Q: What does OFR2 give for α-Ta2C in P-3m1?
A: The average volume per atom is 13.7 A^3/atom.
Experiment gives it a volume of 13.77 Å³/atom (293 K, diffraction).

Q: What does LDA give for Pb2ZnSSe2 in Imm2 (remark: without LO-TO splitting)?
A: The highest-frequency Γ mode without LO–TO splitting is 204 cm⁻¹.

Task: estimate the LAK result for ZnHfN2 in R-3m.
Answer: theoretical smallest valence-to-conduction band gap at the same k-point 2.687 eV

Task: estimate the PBEsol result for Rb2CaCl2I2 in I4/mmm (+2% biaxial strain in the (001) plane).
Answer: εs 9.3

Q: What does r2SCAN give for CdBe5S4Te2 in #156?
A: The average volume per atom is 18.8 A^3/atom.

Q: What does SevenNet-l3i5 (machine-learned potential) give for Sr2Zn3Ge (strontium zinc germanide) in #166 (remark: doubtful: it relaxed to a cell whose proportions differ from the given one's by over 8%)?
A: The C44 is 19.94 GPa, the ν (Hill average) is 0.305, the speed of sound (longitudinal, polycrystalline) is 3.283 km/s, the transverse acoustic velocity vT in polycrystalline form is 1.740 km/s and the Debye characteristic temperature from elastic data is 203.2 K.

Task: estimate the SCAN result for L12 Pt3Ag (+1.6% (001) biaxial strain).
Answer: density of states N(E) averaged over approximately EF ± 0.2 eV 0.827 states/eV per atom and ⟨vF⟩ 4.344 10⁵ m/s

Q: What does HSE06 give for WAl3 intermetallic in #221 (using the TiAl3 cell parameters) (remark: without LO-TO splitting)?
A: The highest-frequency Γ mode without LO–TO splitting is 334 cm⁻¹.

Q: What does PBEsol give for Sn2Ge5Si in #156 (uniaxial strain ε = +3% along [0001])?
A: The average volume per atom is 25.8 A^3/atom.

Q: What does r2SCAN give for BeZn4S5 in I-4m2?
A: The lowest zone-center optical phonon frequency (negative if imaginary) is 73.01 cm⁻¹, the mean high-frequency relative permittivity is 5.339, the long-wavelength index of refraction (isotropic average) is 2.311 and the signed birefringence (nε − nω) is 0.014.

Task: estimate the PBEsol result for Ca3GaO (calcium gallium oxide) in #221 (remark: without LO-TO splitting).
Answer: highest-frequency Γ mode without LO–TO splitting 297 cm⁻¹

Q: What does r2SCAN give for BaLuAgSe3 (barium lutetium silver selenide) in #63?
A: The theoretical band gap Eg is 1.65 eV.

Task: estimate the LDA+SOC result for aluminium monotelluride in #225 (uniaxial strain ε = -0.75% along [001]).
Answer: density of states N(E) averaged over approximately EF ± 0.2 eV 0.452 states/eV per atom and ⟨vF⟩ 9.660 10⁵ m/s

Q: What does PET-MAD-S 1.6+D3(BJ) (machine-learned potential) give for KNaYScTe4 in P2/m?
A: The average volume per atom is 31.7 A^3/atom.

Q: What does r2SCAN+SOC give for Mn3Pb intermetallic in #221 (remark: not the ground state)?
A: The density of states N(E) averaged over approximately EF ± 0.2 eV is 1.138 states/eV per atom, the largest local spin magnetic moment μ_spin is 3.942 μ_B and the largest orbital moment magnitude on any atom is 0.018 μ_B.

Task: estimate the AFQMC result for TlO3Br in #160.
Answer: cohesive energy 2.617 eV atom⁻¹